Calculated properties

InGa5AlAs7 (R3m)
functional: HSE06
calculated band gap: 1.10 eV

InNi4Sc (Cmmm, no. 65)
functional: HSE03
remark: without LO-TO splitting
ω_max(Γ): 343 cm-1

ordered Rb0.5K0.5Sr0.75Ca0.25As (Fmm2, no. 42)
functional: r2SCAN+D3(BJ)
direction-averaged hole mass mh (harmonic mean): 0.915 m_e

CuMnPd2 (Fm-3m, no. 225)
functional: HSE06
mean atomic volume: 14.5 Å^3/atom

As2BrCa4H (R-3m, no. 166)
functional: rev-vdW-DF2
mean atomic volume: 25.1 Å^3/atom

Ba5S2Se4Sr (C2/m, no. 12)
functional: PET-OMAD-S (machine-learned potential)
aggregate shear-wave velocity VS: 2.168 km s⁻¹
Debye temperature from elastic constants: 223.2 K

Co2FeSi (Fm-3m, no. 225), -3.6% strain applied along the [001] axis
functional: PBEsol
density of states N(E) averaged over approximately EF ± 0.2 eV: 1.180 states/eV per atom
mean carrier speed at the Fermi energy: 2.177 10⁵ m/s
spin polarisation of the electronic states near the Fermi level: -67.43 %
max. atomic spin moment ms: 2.679 μB
strain energy per atom: 6.838 meV per atom
uniaxial stress σ (positive in tension): -5.079 GPa
experiment: unstrained Co2FeSi (L2_1 full Heusler, Fm-3m): ordered moment = 2.6 μB (for Fe, 300 K, XMCD at L2)

CuIrTi (I4mm, no. 107), constrained to the TiNiCu lattice
functional: r2SCAN
ab-plane ρ × λ: 30.04 10⁻¹⁶ Ω m²
bulk resistivity × MFP, c direction: 86.34 10⁻¹⁶ Ω m²

W2IrNi (Pmm2), +3% uniaxial strain along [100], other dimensions held
functional: PBEsol
density of states N(E) averaged over approximately EF ± 0.2 eV: 0.652 states/eV per atom
mean carrier speed at the Fermi energy: 4.183 10⁵ m/s
strain energy per atom: 21.02 meV per atom
uniaxial stress σ (positive in tension): 15.49 GPa

B4InN5 (Imm2, no. 44)
functional: r2SCAN
E_form: -0.66 eV/atom

Ga2InN6Y3 (C2/m, no. 12)
functional: TM
remark: doubtful: the gap is so narrow that the bands may be inverted
conduction-band effective mass: 0.09 m_e

S2Sb2Te (R3m, no. 160)
functional: r2SCAN+rVV10
remark: without LO-TO splitting
ω_max(Γ): 251 cm-1

Y6P3TeSe2 (C2/m)
functional: r2SCAN
remark: without LO-TO splitting
ω_max(Γ): 328 cm-1

AgCuMo6 (Pm-3, no. 200)
functional: BEEF-vdW
density of states N(E) averaged over approximately EF ± 0.2 eV: 0.873 states/eV per atom

IrSiTa (F-43m, no. 216), -3% strain applied along the [111] axis
functional: PET-MAD-S 1.6 (machine-learned potential)
remark: without LO-TO splitting
ω_max(Γ): 325 cm-1

Au2BiIn2Sb (P-4m2, no. 115), +3% biaxial strain parallel to (001)
functional: r2SCAN
remark: doubtful
strain energy per atom: 13.26 meV per atom

rhombohedral double perovskite Ba2BiO6Sb
functional: HISS
mean atomic volume: 15.4 Å^3/atom
experiment: volume = 15.66 Å³/atom (diffraction)

CdCsF6Y (P312, no. 149)
functional: r2SCAN
static relative permittivity: 5.7

Sn3SeS5 (R3)
functional: optB88-vdW
mean atomic volume: 24.3 Å^3/atom

HfN4Ti2V (Cmmm, no. 65)
functional: PBEsol
K0: 297 GPa

lithium hexafluorotantalate (Fm-3m, no. 225)
functional: LDA
E_form: -3.41 eV/atom

Ir3RuSc6Tl2 (I4mm, no. 107)
functional: vdW-DF
remark: doubtful: it includes the strain energy of another functional's geometry
E_form: -0.75 eV/atom

NNd3Pb (Pm-3m, no. 221)
functional: PBEsol+U+SOC
density of states N(E) averaged over approximately EF ± 0.2 eV: 0.616 states/eV per atom
max. atomic spin moment ms: 2.894 μB
largest single-atom μ_orb (magnitude): 2.035 μB

PdCu2 (Fd-3m)
functional: PET-OMat-S (machine-learned potential)
E_form: -0.07 eV/atom

AlGaRuZn (F-43m, no. 216)
functional: OFR2
density of states N(E) averaged over approximately EF ± 0.2 eV: 0.509 states/eV per atom
mean carrier speed at the Fermi energy: 5.714 10⁵ m/s

CdSc4Zr (P4/mmm, no. 123)
functional: PET-MAD-S 1.6 (machine-learned potential)
mean atomic volume: 23.8 Å^3/atom

α-cristobalite germanium(IV) oxide, +1% biaxial strain parallel to (110)
functional: r2SCAN
min. optical phonon freq. at Γ (imag. as negative): 70.34 cm-1
average electronic part of the relative permittivity: 2.755
static refractive index n(0) averaged over directions: 1.660
experiment: unstrained GeO2 (P42/mnm): electronic permittivity = 4.4 (along c); unstrained GeO2 (phase not stated): refractive index = 2.016 (at 589 nm, 6-coordinate polymorph)

AlCsHSb (R3m, no. 160)
functional: PET-MAD-S 1.6 (machine-learned potential)
K0: 27 GPa

Au3BiSb2Sn6 (C2/m, no. 12), under uniaxial strain of +1.5% in the [001] direction, other dimensions fixed
functional: HISS
density of states N(E) averaged over approximately EF ± 0.4 eV: 0.380 states/eV per atom
strain energy per atom: 1.689 meV per atom
uniaxial stress σ (positive in tension): 1.262 GPa

Cu3Ge (I4/mmm)
functional: SCAN+rVV10
calculated band gap: 0.00 eV

ScCN2F (Cmcm)
functional: r2SCAN
conduction-band effective mass: 0.59 m_e

Nb3Pd (Cmmm)
functional: r2SCAN
mean atomic volume: 17.1 Å^3/atom